We ran PBEsol+DMFT at 600 K on Ni3(BO3)2 (space group Pnnm) (double counting: following, kelvin: 600) and found that its DMFT magnetic-ion character of the band-edge states (lesser of the two edge values, 0 if there is no gap or a broad band defines it) is 63 %.

We ran r²SCAN on Ge2 La2 Lu1 (space group P4/mbm, tetragonal) and found that its ρ_calc is 7.35 g/cm^3, its E_compound − E_competing phases is 40 meV/atom, its energy of cohesion is 4.86 eV/atom and its density of states at the Fermi level is 0.72 per eV per atom.

When NaMnF3 (sodium manganese trifluoride) (space group Pm-3m, cubic) is calculated with r2SCAN+U, the magnetic moment per atom is 0.00 Bohr magnetons per atom.

We ran r²SCAN on LiNbF6 (lithium hexafluoroniobate) (space group R-3, rhombohedral) and found that its atomic volume is 13.3 Å^3/atom.

We ran PBEsol on Bi3 F6 N1 (space group Pbcm, orthorhombic) (compare: mixture) and found that its volume V from the PBE functional revised for solids (PBEsol) is 14.73 Å^3/atom and its E_form at the PBEsol level is -1.846 eV/atom.

When Cd1 Cl6 K2 Ru1 (space group Fm-3m, cubic) is calculated with r2SCAN+rVV10, the ρ_calc is 3.41 g/cm^3 and the energy of cohesion is 3.24 eV/atom.

We ran HSE06+D3 on CdInGaTe4 (space group I-4) and found that its calculated direct band gap is 1.89 eV, its ρ_calc is 6.03 g/cm^3 and its E_compound − E_competing phases is -6 meV/atom.

When Fe1 H5 La1 (space group Immm, orthorhombic) is calculated with PBE, the ρ_calc is 5.30 g/cm^3, the E_compound − E_competing phases is 2 meV/atom, the energy of cohesion is 3.25 eV/atom and the density of states at the Fermi level is 0.29 per eV per atom.

We ran HSE06 on KPaF6 (potassium hexafluoroprotactinate(V)) (space group P-31c, trigonal) and found that its calculated Eg is 7.02 eV.

We ran r²SCAN on As1 Er1 O1 Zn1 (space group P4/nmm, tetragonal) and found that its atomic volume is 16.8 Å^3/atom.

When AgGaO2 (space group Pna21) is calculated with r2SCAN+rVV10, the bulk modulus B is 93 GPa. When AgGaO2 (3-layer polytype, R-3m) is measured, the bulk modulus is 169 GPa (powder, synchrotron XRD to 9.7 GPa).

We ran r2SCAN+rVV10 on spinel CdSc2S4 and found that its ρ_calc is 3.55 g/cm^3, its E_compound − E_competing phases is -22 meV/atom and its energy of cohesion is 4.98 eV/atom.

When Na5 O4 Tl1 (space group Pmmn, orthorhombic) is calculated with r²SCAN, the atomic volume is 15.7 Å^3/atom.

When Ag1 Mn2 Te4 (space group Fd-3m, cubic) is calculated with PBE, the calculated Eg is 0.00 eV.

When MgP2O6 (space group C2/c) is calculated with PBE0, the magnetic moment per atom is 0.00 Bohr magnetons per atom.

When Li2Ag2SiTe4 (space group Ccce) is calculated with r²SCAN, the atomic volume is 29.5 Å^3/atom.

We ran PBE on Li1 Rb1 S2 Zn1 (space group I-4m2, tetragonal) and found that its heat of formation is -1.14 eV/atom.

When KO2 (potassium superoxide) (space group C2/c, monoclinic) is calculated with r²SCAN, the calculated Eg is 1.04 eV.

When Cd1 Na2 Se2 (space group C2/c, monoclinic) is calculated with HSE06, the magnetic moment per atom is 0.00 Bohr magnetons per atom.

We ran r2SCAN+U on Li1 Ni4 O5 (space group C2/m, monoclinic) and found that its ρ_calc is 6.02 g/cm^3, its E_compound − E_competing phases is 24 meV/atom and its density of states at the Fermi level is 0.34 per eV per atom.

When chalcopyrite copper gallium sulfide (space group I-42d, tetragonal) (share: 30) is calculated with HSE06 with 30% exact exchange, the energy gap Eg from HSE06 with a mixing parameter of 30% is 2.47 eV. Experiment gives CuGaS2 (I-42d) a band gap of 2.4 eV (chalcopyrite).

When Cu1 Eu1 In4 (space group Cmcm, orthorhombic) is calculated with r²SCAN, the rigidity modulus is 29.3 GPa and the Young's modulus is 75 GPa.

When Fe1 O8 Sb1 V2 (space group Cmmm, orthorhombic) is calculated with r2SCAN+U, the atomic volume is 10.4 Å^3/atom.

We ran HSE06+D3 on Ag1 I2 Tl1 (space group I4/mcm, tetragonal) and found that its calculated Eg is 1.86 eV.

When MoOCl4 (space group I4) is calculated with HSE06, the calculated Eg is 2.21 eV.

We ran HSE06 on Mg3 N4 Zn3 (space group Pmc21, orthorhombic) and found that its heat of formation is -0.39 eV/atom.

When Al2 Ca1 Pd1 (space group Cmcm, orthorhombic) is calculated with r²SCAN, the magnetic moment per atom is 0.00 Bohr magnetons per atom.

When Na2HgGeSe4 (space group I-4) is calculated with r²SCAN, the ρ_calc is 4.56 g/cm^3, the E_compound − E_competing phases is 24 meV/atom and the energy of cohesion is 2.79 eV/atom.

When Ce1 Pa1 (space group I41/amd, tetragonal) is calculated with r²SCAN, the magnetic moment per atom is 0.00 Bohr magnetons per atom.

When BaTl2 (space group Imma) is calculated with r²SCAN, the heat of formation is -0.50 eV/atom.

When Cu2 Fe1 S4 Ti1 (space group P-42m, tetragonal) is calculated with r2SCANh, the energy gap at the r²SCANh level is 1.45 eV and the ΔEg (smallest vertical gap minus band gap, r²SCANh) is 0.05 eV.

We ran HSE06 on Be2 F8 Hg1 Tl2 (space group R-3m, rhombohedral) and found that its calculated Eg is 3.87 eV.